Calculated properties

Calculations on PbTa3S6 (P6_3/mcm) with r²SCAN yield a 450 nm reflectance of 32 %, a 550 nm reflectance of 30 %, a 633 nm reflectance of 35 % and a 650 nm reflectance of 36 %. Calculations on TbMn2 (Cmcm) with r²SCAN yield a density of states at the Fermi level of 0.82 per eV per atom. With r²SCAN, we obtain for GaHfTe (P4/nmm) a density of states at the Fermi energy including spin-orbit interaction of 0.42 per eV per atom. With r²SCAN, we obtain for CrNiB (C2/m) an average volume per atom of 9.3 Å3/atom. Calculations on Sc2CrAgC (P4/mmm) with r²SCAN yield an interband part of Im ε(ω) at a photon energy of 3 eV of 9.0 and an interband part of Im ε(ω) at a photon energy of 5 eV of 6.7. With r²SCAN, we obtain for Sc2NiPt3Ga2 (P3m1) a formation energy per atom of -0.98 eV/atom. Calculations on Zr6NbPd5 (Immm) with r²SCAN yield an occupation n_4d per Zr atom of 2.9, an occupied Zr 4d band center relative to the Fermi level of -2.27 eV, an occupation n_4d per Nb atom of 4.6, an occupied Nb 4d band center relative to the Fermi level of -1.40 eV, an occupation n_4d per Pd atom of 9.2 and an occupied Pd 4d band center relative to the Fermi level of -3.89 eV. Calculations on Ti4V2In3C3 (C2/c) with r²SCAN yield a ⟨q_Bader⟩(Ti) of 1.47 e, a ⟨q_Bader⟩(V) of 1.19 e, a ⟨q_Bader⟩(In) of -0.73 e and a ⟨q_Bader⟩(C) of -2.03 e. With r²SCAN, we obtain for ScNi3Al2 (P6/mmm) a C11 of 265 GPa, a C12 of 64.6 GPa, a C13 of 89.4 GPa, a C33 of 292 GPa and a C44 of 85.1 GPa. Calculations on Tl4TeSe5 (I4/m) with r²SCAN+rVV10 yield an unscreened intraband plasma energy of 3.90 eV, a lowest bare plasma energy over all polarisations of 2.99 eV, a position of the lowest plasmon resonance of 13.98 eV, a −Re(ε)/Im(ε) at a wavelength of 633 nm of 0.31, a solar absorptance αs (opaque) of 38 % and a light transmittance τv of a 10 nm layer of 24 %. With HSE06, we obtain for orthorhombic bismuth titanate (Aea2) a calculated band gap of 4.01 eV. Measurements on it find a band gap of 3.33 eV (orthorhombic layered perovskite (Aurivillius), powder, UV-vis diffuse reflectance spectroscopy). With r²SCAN, we obtain for WAlGe (F222) a formation energy per atom of -0.04 eV/atom. Calculations on YW3B4 (Pmm2) with r²SCAN yield a zz component of the Y electric-field-gradient tensor in its principal axis system of 4.49 ×10²¹ V/m² and a η of the EFG at Y of 0.66. Calculations on Ca2In5Sn5 (P-1) with r²SCAN yield a Ca 3d partial density of states at the Fermi level per eV per Ca atom of 0.31, an In 5s partial density of states at the Fermi level per eV per In atom of 0.098, an In 5p partial density of states at the Fermi level per eV per In atom of 0.32, a Sn 5s partial density of states at the Fermi level per eV per Sn atom of 0.072 and a Sn 5p partial density of states at the Fermi level per eV per Sn atom of 0.39. Calculations on Ra2Sn (Fm-3m) with r²SCAN shifted to the HSE06 gap yield an optical absorption coefficient for vertical transitions at a wavelength of 589 nm of 36 per μm and a η_max of an ideal 0.5 μm thick solar cell (direct transitions only) of 1.9 %. Calculations on Y2IrAs (Amm2) with r²SCAN yield an average volume per atom of 21.9 Å3/atom.